Simulation summary

compound & space group & case & functional & remark & result & experimental value \\
\hline
Ga2AlBN4 & P-42m & +2.25% biaxial strain in the (001) plane & DFT (PBE) & - & calculated E$_{g}$^dir 2.919 eV & - \\
Li$_{4}$IBr$_{3}$ & Pm$\bar{3}$m & - & DFT (r2SCAN) & doubtful & harmonic mean of the directional hole effective masses 0.987 m_0 & - \\
rhombohedral perovskite lanthanum aluminate & - & - & HSE06@PBE & - & calculated E$_{g}$^dir 5.786 eV & band gap 5.6 eV (single crystal, optical measurement) \\
zinc-blende gallium phosphide & - & - & DFT (r2SCAN) & - & conduction-band effective mass 0.30 m_0 & electron mass 0.35 m_e (298 K) \\